{"compound": "Al2Ag2GeS6", "space_group": "C2/m", "method": "r²SCAN", "non-SOC r2SCAN band gap [eV]": 1.56}
{"compound": "C26H36N2O6P2", "space_group": "P-1", "method": "r²SCAN", "non-SOC r2SCAN band gap [eV]": 4.58}
{"compound": "MgB2O7H6", "space_group": "P42/n", "method": "r²SCAN", "non-SOC r2SCAN band gap [eV]": 6.34}
{"compound": "AgScS2", "space_group": "R-3m", "method": "r²SCAN", "non-SOC r2SCAN band gap [eV]": 1.69}
{"compound": "YLiAsH", "space_group": "P4/nmm", "method": "r²SCAN", "non-SOC r2SCAN band gap [eV]": 0.95}
{"compound": "AgY2LiS4", "space_group": "P2/m", "method": "r²SCAN", "non-SOC r2SCAN band gap [eV]": 2.02}
{"compound": "Mg3TeO6", "space_group": "P21/c", "method": "r²SCAN", "non-SOC r2SCAN band gap [eV]": 4.05}
{"compound": "MoCl2", "space_group": "Cmce", "method": "r²SCAN", "non-SOC r2SCAN band gap [eV]": 2.78}
{"compound": "NbCuCs2Se4", "space_group": "Fddd", "method": "r²SCAN", "non-SOC r2SCAN band gap [eV]": 1.89}
{"compound": "C7H6ClNS", "space_group": "P-1", "method": "r²SCAN", "non-SOC r2SCAN band gap [eV]": 2.46}
{"compound": "CoNaK2H6", "space_group": "Fm-3m", "method": "r²SCAN", "non-SOC r2SCAN band gap [eV]": 2.04}
{"compound": "zabuyelite (Li2CO3)", "space_group": "C2/c", "method": "r²SCAN", "non-SOC r2SCAN band gap [eV]": 5.84, "expt.": "optical gap = 7.5 eV (roughly, between 7.1 and 7.6 eV by the onset's assumed shape, at 295 K, by reflection electron energy loss spectroscopy)"}
{"compound": "Rb4AuI2Br", "space_group": "P2/m", "method": "r²SCAN", "non-SOC r2SCAN band gap [eV]": 3.72}
{"compound": "ZnK2PH", "space_group": "P21/m", "method": "r²SCAN", "non-SOC r2SCAN band gap [eV]": 2.28}
{"compound": "SnAuCsS3", "space_group": "C2/m", "method": "r²SCAN", "non-SOC r2SCAN band gap [eV]": 1.94}
{"compound": "SnGeI4", "space_group": "P2/m", "method": "r²SCAN", "non-SOC r2SCAN band gap [eV]": 1.99}